D023 HfAl3 [I4/mmm] was studied in r²SCAN, where its atomic volume equals 16.8 Å³/atom.

Within r2SCAN-L, sodium antimonide (NaSb) [P2_1/c, No. 14] is found to have a cell parameter a of 6.726 Å, a b-axis length of 6.283 Å, a c-axis lattice parameter of 12.327 Å and an angle β between lattice vectors a and c of 117.10 degrees. Experiment gives it a = 6.8, b = 6.34, c = 12.48 Å (experimental cell quoted from Crystal Structures 1, on the paper's own axes).

MgGa2S4 [C2/c] was studied in B3LYP, where its theoretical energy gap equals 3.30 eV.

Within r2SCAN0, chalcopyrite ZnGeP2 [I-42d] is found to have a static k value of 10.6. In experiments on it, the static permittivity is 11.48 (chalcopyrite).

calcium metaniobate [Pbcn, No. 60] was studied in optB88-vdW, where its formation enthalpy equals -3.16 eV/atom. Experimentally, it has a formation enthalpy of -2675.2 kJ/mol (298 K).

Pd2Al intermetallic [Pnma, No. 62] was studied in AM05, where its formation enthalpy equals -0.84 eV/atom.

L21 Rh2MnSn was studied in RPBE, where its site-resolved spin magnetic moment of Rh equals 0.00 μB and its site-resolved spin magnetic moment of Mn equals 3.85 μB.

Within revTPSS, LaNi intermetallic [Cmcm, No. 63] is found to have a cell parameter a of 3.821 Å, a b-axis length of 10.718 Å and a c-axis lattice parameter of 4.303 Å. When it is measured, a = 3.907, b = 10.81, c = 4.396 Å (on the paper's own axes).

Within PET-OMat, Reuss's bound at 300 K, on a structure that the potential relaxed and DFT didn't, calcite-type cadmium carbonate is found to have a bulk modulus of 78 GPa. In the lab, it shows a bulk modulus of 97 GPa.

Within optB86b-vdW, D019 YAl3 [P63/mmc] is found to have a formation enthalpy of -0.47 eV/atom. Measurements on it find a formation enthalpy of -186 kJ/mol (give or take 0.019, at 298 K, by high-temperature Calvet calorimetry).

Within B3LYP, calcite-type gallium borate is found to have a cell parameter a of 4.599 Å and a c-axis lattice parameter of 14.391 Å. In the lab, it shows a = 4.566, c = 14.176 Å (100 K, diffraction).

Within HSE06+D3, BaGa2Si2O8 [C2/c, No. 15] is found to have a theoretical energy gap of 6.08 eV.

cesium iodate [R3m, No. 160] (r2SCAN-optimized structure) was studied in PBE0, where its theoretical Eg (direct) equals 5.03 eV. As measured, CsIO3 (R3m) has a band gap of 4.2 eV (powder).

cubic spinel cadmium chromite was studied in vdW-DF-cx, where its cell parameter a equals 8.582 Å. Experiment gives it a = 8.589 Å (cubic spinel, single crystal, 10 K, x-ray diffraction).

orthorhombic silicon disulfide [Ibam, No. 72] was studied in LDA, where its cell parameter a equals 5.749 Å, its b-axis length equals 8.648 Å and its c-axis lattice parameter equals 5.507 Å. When it is measured, a = 5.564 Å (structure determination, on the paper's own axes).

Within revPBE, chalcopyrite CuGaSe2 [I-42d] is found to have an isotropic shear modulus of 27.8 GPa, a polycrystalline elastic modulus E of 71.2 GPa, a Poisson's ratio (polycrystalline average) of 0.282, a stiffness matrix element C11 of 78.0 GPa, a stiffness matrix element C12 of 42.6 GPa and a stiffness matrix element C13 of 42.9 GPa.

Within DD-r2SCANH, forsterite (magnesium orthosilicate) (r2SCAN-optimized structure) is found to have a theoretical energy gap of 8.98 eV. Measurements on it find a band gap of 8.8 eV (forsterite, 298 K, approximate value).

Within HSEsol, cobalt ferrite [Imma, No. 74] is found to have an atomic volume of 10.2 Å³/atom.

tantalum trichloride [C2/m, No. 12] was studied in PBE+D3, where its formation enthalpy equals -1.28 eV/atom. As measured, TaCl3 (phase not stated) has a formation enthalpy of -130.5 kcal/mol (298 K).

RuGa2 intermetallic [Fddd, No. 70] was studied in BLYP, where its formation enthalpy equals -0.22 eV/atom. Experiment gives RuGa2 (Fddd) a formation enthalpy of -123 kJ/mol (powder, high-temperature direct synthesis calorimetry).

BaLa2In2S7 [Pbam] (on the r2SCAN structure) was studied in r2SCANh, where its theoretical energy gap equals 2.32 eV.

Within r2SCAN0, beta-FeSe [P4/nmm] is found to have a site-resolved spin magnetic moment of Fe of 3.45 μB.

Within r2SCANh, braunite Mn7SiO12 is found to have an atomic volume of 10.3 Å³/atom. Experimentally, Mn7SiO12 (I41/acd) has a volume of 10.38 Å³/atom (diffraction).

Within optB88-vdW, Cs2TlAgBr6 [Fm-3m] is found to have a cell parameter a of 11.166 Å. Experimentally, Cs2TlAgBr6 (Fm-3m) has a = 11.08 Å.

gallium trichloride [C2/m, No. 12] was studied in HSE, where its atomic volume equals 36.4 Å³/atom. As measured, it has a volume of 29.31 Å³/atom (diffraction).

vanadium germanide (V5Ge3) [I4/mcm, No. 140] was studied in optB88-vdW, where its formation enthalpy equals -0.33 eV/atom. When it is measured, the formation enthalpy is -331.8 kJ/mol (tetragonal, 298 K).

Within HSE, monazite-type strontium selenate (r2SCAN-optimized structure) is found to have a theoretical energy gap of 5.95 eV.

rock salt europium telluride [Fm-3m, No. 225] was studied in HSEsol, where its isotropic shear modulus equals 24.6 GPa, its polycrystalline elastic modulus E equals 60.6 GPa, its Poisson's ratio (polycrystalline average) equals 0.230, its stiffness matrix element C11 equals 95.5 GPa, its stiffness matrix element C12 equals 8.4 GPa and its stiffness matrix element C13 equals 8.4 GPa. Measurements on it find a C11 of 93.6 GPa (77.6 K) and a C12 of 6.7 GPa (single crystal, 77.6 K, ultrasonic velocities).

Within revPBE+D3, slaked lime [P-3m1, No. 164] is found to have an isotropic shear modulus of 25.4 GPa, a polycrystalline elastic modulus E of 63.2 GPa, a Poisson's ratio (polycrystalline average) of 0.241, a stiffness matrix element C11 of 104 GPa, a stiffness matrix element C12 of 31.8 GPa and a stiffness matrix element C13 of 15.2 GPa. Experiment gives it a shear modulus of 20.9 GPa (single crystal, Brillouin scattering), a Young's modulus of 52.2 GPa (single crystal, Brillouin scattering), a Poisson's ratio of 0.23 (single crystal, Brillouin scattering), a C11 of 102.8 GPa (single crystal, Brillouin scattering), a C12 of 32.1 GPa (single crystal, Brillouin scattering) and a C13 of 8.4 GPa (portlandite, single crystal, Brillouin spectroscopy).

LaRu4Sb12 [Im-3] was studied in r2SCANh, where its cell parameter a equals 9.300 Å. Measurements on it find a = 9.274 Å (filled skutterudite, Sb flux grown).

chalcopyrite AGSe was studied in r2SCANh, where its isotropic shear modulus equals 17.9 GPa, its polycrystalline elastic modulus E equals 48.8 GPa, its Poisson's ratio (polycrystalline average) equals 0.360, its stiffness matrix element C11 equals 77.8 GPa, its stiffness matrix element C12 equals 50.1 GPa and its stiffness matrix element C13 equals 50.4 GPa. Experiment gives it a C11 of 80.1 GPa (inelastic neutron scattering), a C12 of 51.6 GPa (inelastic neutron scattering) and a C13 of 52.6 GPa (inelastic neutron scattering).

Nowotny–Juza LiCdP was studied in GGA-PBEsol, where its atomic volume equals 18.3 Å³/atom.